Simulation summary

In the lab, unstrained ScN (Fm-3m) shows a band gap of 0.9 eV. Calculations on scandium nitride (ScN) in P6₃mc, No. 186 (on the lattice of GaN) with r2SCAN yield a computed E_gap of 3.23 eV.
Calculations on MoSiC₂ in P4̄m2, No. 115 with SevenNet-0 (machine-learned potential) yield a c44 of 25.99 GPa, a VRH Poisson's ratio of 0.408, an isotropic aggregate VP of 6.683 km/s, an aggregate shear-wave velocity VS of 2.631 km/s and a Debye temperature from elastic wave velocities of 392.1 K.
Experiment gives Zr2N2S (P63/mmc) an optical gap of 2.9 eV (film, nanostructure, 99 nm, ellipsometry). With B3LYP, we obtain for Zr₂N₂S in P3̄m1, No. 164 (at 4 GPa) a computed E_gap of 1.93 eV.
With PET-OMAD-S (machine-learned potential), we obtain for PtAl₄ in I4/mmm, No. 139 an atomic volume of 15.4 Å^3/atom.